{"compound": "VMo3S7Se", "space_group": "P3m1", "system": "using the VSn3S7Se cell parameters", "method": "rVV10", "remark": "doubtful", "net moment [μB per atom]": 0.1}
{"compound": "Ti2Cu3Ni", "space_group": "Cmmm", "system": "using the Ti2Cu3Al cell parameters", "method": "optB88-vdW", "net moment [μB per atom]": 0.3}
{"compound": "UAsTe", "space_group": "P4/nmm", "method": "LDA", "net moment [μB per atom]": 0.7, "experimental value": "UAsTe (I4/mmm): saturation moment per atom 0.43 μB (magnetization)"}
{"compound": "CrGaBr2F", "space_group": "P4/mmm", "system": "spins alternating (001) planes", "method": "HSE06", "net moment [μB per atom]": 0.0}
{"compound": "TaCo", "space_group": "P4/nmm", "method": "r2SCAN", "net moment [μB per atom]": 0.6}
{"compound": "Ti2WMoCo8", "space_group": "P3m1", "method": "PBEsol", "net moment [μB per atom]": 0.4}
{"compound": "Pt7Ni", "space_group": "Fm-3m", "system": "under uniaxial strain of -2% in the [111] direction", "method": "HSEsol", "net moment [μB per atom]": 0.5}
{"compound": "NbCo4Ti5", "space_group": "P4/mmm", "system": "using the NbCo4Al5 cell parameters", "method": "r2SCAN", "net moment [μB per atom]": 0.3}
{"compound": "shandite-type Co3Sn2S2", "system": "-1.5% biaxial strain parallel to (10-10)", "method": "vdW-DF2", "net moment [μB per atom]": 0.1, "experimental value": "unstrained Co3Sn2S2 (R-3m): saturation moment per atom 0.1314 μB (single crystal, magnetisation)"}
{"compound": "VClBr3", "space_group": "Pmn21", "system": "at 2 GPa", "method": "r2SCAN+D3(BJ)", "net moment [μB per atom]": 0.2}
{"compound": "Li4TiV3O8", "space_group": "P-1", "method": "PBE+U", "net moment [μB per atom]": 0.2}
{"compound": "V4SeTe7", "space_group": "P3m1", "method": "LDA", "net moment [μB per atom]": 0.3}